r²SCAN run on Cs4NaSnWO3F9 [Pm], (11-2) surface finished: surface energy = 0.25 J/m²
r²SCAN run on PbSc2ZrS6 [C2/m] finished: electronic permittivity by r2SCAN = 7.13
r²SCAN run on Zr2MoAl3 [P4/mmm] finished: bulk modulus = 122 GPa
r2SCAN+U run on Fe2O3 [Cmc2_1] finished: volume = 15.9 Å³ per atom [lab value: Fe2O3 (R-3c): volume 10.04 Å³/atom (diffraction)]
r²SCAN run on Mg3Zr4Si2 [Amm2] finished: net moment = 0.00 μB per atom
r2SCAN+rVV10 run on NaPt2Al [P4/mmm] finished: density = 11.49 g/cm³, energy above competing phases = -1 meV/atom, cohesive energy = 5.01 eV/atom, states at Fermi level = 0.25 per eV per atom
r2SCAN+rVV10 run on CsRbSiTe3 [P21/c] finished: shear modulus = 5 GPa, Young's modulus = 13 GPa
r²SCAN run on SrGe2 [P-3m1] finished: bulk modulus = 52 GPa
RPBE run on Sr3RhPt2Sn3 [P-62m], (11-21) surface, slab: large finished: adsorption energy of H by RPBE = -0.24 eV, adsorption energy of CH3 by RPBE = 0.83 eV, adsorption energy of H less that of CH3 by RPBE = -1.07 eV
r2SCAN+rVV10 run on Rb3BaGd2Lu2O7N [Cm] finished: largest atomic moment = 6.85 μB, magnetisation = 0.00 T, lead of parallel spins over the best other order = -2 meV per magnetic atom
HSE06 run on In3AlAs4 [P-43m] finished: calculated band gap = 0.96 eV
r²SCAN run on Sc4Os3In [P4/mmm], (110) surface finished: surface energy = 1.81 J/m²
r²SCAN run on Sm4Ru7Ge6 [Im-3m] finished: density = 9.71 g/cm³, energy above competing phases = 94 meV/atom, states at Fermi level = 0.53 per eV per atom
r²SCAN run on CaGd2Al4SiO12(100) [I4_1/acd] (remark: may be polar) finished: surface energy = 2.22 J/m²
r²SCAN run on Ca3Cd2As2Se2 [R-3m] finished: shear modulus = 34 GPa, Young's modulus = 84 GPa
r²SCAN run on Ti6Sn3C4 [P-6m2] finished: density = 6.21 g/cm³, cohesive energy = 6.05 eV/atom, states at Fermi level = 0.269 per eV per atom
HSE06, as a correction to r2SCAN+rVV10 run on Sc2Cr2GeO11(0001) [R-3] finished: ionisation energy by HSE06 = 9.98 eV, electron affinity by HSE06 at the most stable face = 6.82 eV
HSE06 run on Th2GeSi3 [Imm2] finished: density = 8.17 g/cm³, energy above competing phases = 61 meV/atom
r²SCAN run on Pd6Au3H [Pmmn] finished: calculated band gap = 0.00 eV
r²SCAN run on W2Co3Si [P6_3/mmc] finished: shear modulus = 175 GPa, Young's modulus = 443 GPa
r²SCAN run on FeSi-type OsSi [P2_13] finished: energy of formation = -0.37 eV per atom [lab value: formation enthalpy -65.2 kJ/mol (298 K)]
HSE06 run on RbKSnO3 [C2/c] finished: calculated band gap = 3.84 eV
r²SCAN run on K3WS4 [Pnma] finished: largest atomic moment = 0.44 μB, magnetisation = 0.00 T, lead of parallel spins over the best other order = -2 meV per magnetic atom
r²SCAN run on C49-TiSi2 finished: shear modulus = 116 GPa, Young's modulus = 270 GPa [lab value: TiSi2 (C49, Cmcm): Young's modulus 142 GPa (film, wafer curvature); TiSi2 (Fddd): shear modulus 115 GPa]
HSE06 run on CsCuS4 [P2_12_12_1] finished: energy of formation = -0.51 eV per atom
r2SCAN+rVV10 run on CsCl-type SrO finished: density = 5.84 g/cm³, energy above competing phases = 358 meV/atom, cohesive energy = 5.08 eV/atom [lab value: SrO (Fm-3m): cohesive energy 239.8 kcal/mol (atomization energy per formula unit); SrO (cubic, Fm-3m): density 4.99 g/cm³ (single crystal, 300 K)]
r2SCAN+rVV10 run on Lu5Sb2Te2 [I4/mmm] finished: density = 9.44 g/cm³, energy above competing phases = 32 meV/atom, cohesive energy = 4.84 eV/atom, states at Fermi level = 0.41 per eV per atom
r²SCAN run on ScZr3C3Sb [P6_3mc] finished: energy of formation = -0.96 eV per atom
r²SCAN run on Fe2NiSb2 [C2/m] finished: energy of formation = 0.05 eV per atom
HSE06 run on MgBe2P2 [P-3m1] finished: calculated band gap = 1.29 eV
r²SCAN run on Ni5Pt3 [Immm] finished: shear modulus = 94 GPa, Young's modulus = 248 GPa
r²SCAN run on Sr15Ti16GeO48 [Fmm2] finished: density = 5.06 g/cm³, energy above competing phases = 13 meV/atom, cohesive energy = 6.41 eV/atom